Computed values

PBEsol run on UFe4C4 [I4/m] finished: magnetic moment = 0.40 Bohr magnetons per atom
r2SCAN run on hexagonal Ba-Pt-Cu compound BaPt3Cu2 [#191], +2.4% [0001] uniaxial strain, lateral dimensions fixed finished: electronic density of states near the Fermi level (within about 0.2 eV) = 0.386 states/eV per atom, elastic strain energy = 6.914 meV atom⁻¹, applied uniaxial stress (σ > 0 for tension) = 5.285 GPa
r2SCAN run on cubic V-Co-Ga compound VCo2Ga [#221] (remark: doubtful: it includes the strain energy of another functional's geometry) finished: enthalpy of formation = -0.25 eV atom⁻¹; vs lab value: VCo2Ga (Fm-3m): formation enthalpy -113 kJ/mol, or -0.294 eV per atom (at 298 K, by direct synthesis calorimetry)
SevenNet-l3i5 (machine-learned potential) run on orthorhombic Nb-Ir compound Nb5Ir7 [#25] finished: volume = 16.0 Å3/atom